Simulation summary

NaAsTeO<sub>6</sub> (space group No. 163); DFT (r2SCAN); volume per atom 12.4 Å^3/atom
wurtzite BeTe; r2SCAN+rVV10; volume per atom 22.4 Å^3/atom
Ruddlesden-Popper Ba<sub>2</sub>ZrO<sub>4</sub>; DFT (r2SCAN); volume per atom 16.9 Å^3/atom; vs observed: volume 17.16 Å³/atom (diffraction)
Ca<sub>10</sub>AlTi<sub>8</sub>NbSi<sub>10</sub>O<sub>50</sub> (space group No. 2); DFT (r2SCAN); volume per atom 11.5 Å^3/atom